- Tl4Ru6O19 [R3]: r2SCAN ΔHf -0.95 eV/atom
- Sn5Rh2NaK [I4/mcm]: r2SCAN density 6.17 g/cc, energy above the lowest-energy combination of other phases 90 meV/atom, cohesive energy per atom 3.55 eV/atom, density of states at the Fermi level 0.28 per eV per atom
- Ta2Os5GeB2 [P4/mbm], (210) surface: r2SCAN surface formation energy 3.04 J m-2
- RuAs [Pnma], (011) surface: r2SCAN non-dissociative H2 adsorption energy with the r2SCAN functional -0.41 eV
- ordered Mg0.5Hg0.5O [P6_3/mmc]: r2SCAN net magnetization 0.00 μB per atom
- La4ZnO4TeSe2 [I-4m2]: r2SCAN bulk modulus B 72 GPa
- Al12K3O4N10 [P-42m]: r2SCAN+rVV10 computed E_gap 0.00 eV
- MoNbSi4 [P4/mmm]: r2SCAN+rVV10 computed E_gap 0.00 eV
- BeZnMg2Te4 [Pc]: DD-r2SCANH with spin-orbit coupling computed E_gap 3.35 eV
- Pd2CoFe2 [I4/mmm]: r2SCAN ΔHf -0.15 eV/atom
- Au17OsZr36C18 [P-6m2]: r2SCAN ΔHf -0.73 eV/atom
- Ba4Ga2TiTeO12 [C2/m], ion: Mn4+: r2SCAN+U, scaled to measurement r2SCAN+U photon energy of the ²E_g → ⁴A_2g line of tetravalent manganese 1.81 eV
- WZnCaO5 [P2_1/c]: r2SCAN ΔHf -2.39 eV/atom
- Al5Ru12Zr9Rb2Sb2 [P-4m2]: r2SCAN shear modulus G 38 GPa, Young's modulus 94 GPa
- CrLa2O6 [C2/c]: r2SCAN mean atomic volume 14.2 Å³/atom [experimental value: volume = 14.26 Å³/atom (diffraction)]
- zircon-type tantalum borate, point defect H(i): r2SCAN volume change on inserting one H atom 4.8 Å³, difference in total cell magnetic moment (with minus without one interstitial H atom) 1 Bohr magnetons
- AlNdCaO4 [Cmmm]: HSE06 (remark: 4f moments left out) net magnetization 0.00 μB per atom
- Cu3Si4O12H2 [P-1]: r2SCAN+U+rVV10 (remark: the magnetic order is undecided) largest site-resolved magnetic moment 0.75 Bohr magnetons, μ0M 0.05 T, min(E_non-FM) − EFM -3 meV per magnetic atom
- Sc2C [Fd-3m], (111) surface: r2SCAN surface formation energy 1.72 J m-2
- Y2NaOF5 [P3m1]: HSE06 computed smallest direct gap 7.71 eV
- SiTe2 [P63mc]: r2SCAN+rVV10 mean atomic volume 27.8 Å³/atom
- HfInRbO4 [Pm]: r2SCAN net magnetization 0.00 μB per atom
- AlMg8Sc3 [P-3m1]: r2SCAN density 2.21 g/cc, energy above the lowest-energy combination of other phases 35 meV/atom, cohesive energy per atom 2.52 eV/atom, density of states at the Fermi level 0.55 per eV per atom
- ZrPr2S5 [Pnma]: HSE06 (remark: 4f levels left out) computed E_gap 1.80 eV